Computed values

SCAN gives Pb2Hg2S3Te in Pmmm a calculated band-gap energy of 0.0 eV. LDA+SOC gives SnGeTe3 in P-31m (-3% biaxial strain in the (0001) plane) a calculated band-gap energy of 0.0 eV. WC predicts that LiLaO2 in R-3m has a calculated band-gap energy of 4.0 eV. PBEsol+SOC gives lanthanum gallium oxide in Imma a calculated band-gap energy of 3.5 eV. In experiments on LaGaO3 (orthorhombic perovskite, Pnma), the band gap is 4.4 eV. DFT (r2SCAN) gives C40 titanium disilicide in P6222 (-2% biaxial strain in the (10-10) plane) a calculated band-gap energy of 0.0 eV. Experimentally, unstrained TiSi2 (Fddd) has a band gap of 0 eV (a metal, no gap). DD-RSH-CAM predicts that Cs2SrSe2O8 in R-3m has a calculated band-gap energy of 8.8 eV. DFT (LDA) gives strontium zirconium oxide in R-3 a calculated band-gap energy of 4.6 eV. PBEsol+D3(BJ) gives LiCu2F6 in P321 a calculated band-gap energy of 0.0 eV. HISS predicts that CaNi4Sb2 in R-3m has a calculated band-gap energy of 0.0 eV. HSE06@PBE gives SnGeSi4N8 in Pm (-0.5% uniaxial strain along [100]) a calculated band-gap energy of 4.3 eV. HSE06+D3 predicts that BAsH5Br in Cmc21 has a calculated band-gap energy of 5.9 eV. PBE0 gives Mg5BeNiO8 in Immm a calculated band-gap energy of 4.0 eV. ωB97X predicts that cadmium carbodiimide in R-3m (-2.4% biaxial strain in the (0001) plane) has a calculated band-gap energy of 8.4 eV. hybrid DFT (HSE06) gives Li2MgY3S6 in C2/m (+0.75% shear strain between [001] and [010]) a calculated band-gap energy of 0.0 eV. PBEsol+D3(BJ) predicts that BaAgF6 in R-3m has a calculated band-gap energy of 0.0 eV. hybrid DFT (HSE06) predicts that Mg2SnS4 in I-42m (+3.6% biaxial strain in the (100) plane) has a calculated band-gap energy of 3.5 eV. In experiments on unstrained Mg2SnS4 (orthorhombic, Pnma), the band gap is 2.05 eV (approximate). DFT-PBEsol gives RuZn2Cu4 in R3m a calculated band-gap energy of 0.0 eV. TM gives LaPt3B in P4mm a calculated band-gap energy of 0.0 eV. hybrid DFT (HSE06) gives Ga5PAs4 in R-3m a calculated band-gap energy of 0.0 eV. In experiments on GaP0.2As0.8 (alloy, F-43m), the band gap is 1.65 eV (300 K, direct, electroreflectance). GAM gives 1T-titanium(IV) selenide in P-3m1 (at 4 GPa, started as P-3c1) a calculated band-gap energy of 0.0 eV. Experiment gives TiSe2 (1T, normal state (1x1x1), P-3m1) at ambient pressure a band gap of 0.07 eV (300 K, earlier equilibrium experiments). WC gives Pb7SSe5Te in R3m a calculated band-gap energy of 0.3 eV. hybrid DFT (HSE06) predicts that chalcopyrite MgSiP2 in I-42d (-0.5% uniaxial strain along [100]) has a calculated band-gap energy of 2.0 eV. In experiments on unstrained MgSiP2 (chalcopyrite, I-42d), the band gap is 2.03 eV. DFT-PBEsol predicts that Y4Rh3Pt in P4/mmm (+3% biaxial strain in the (110) plane) has a calculated band-gap energy of 0.0 eV. PBE0 predicts that Ag3Hg2In3Se8 in P-4 has a calculated band-gap energy of 1.2 eV.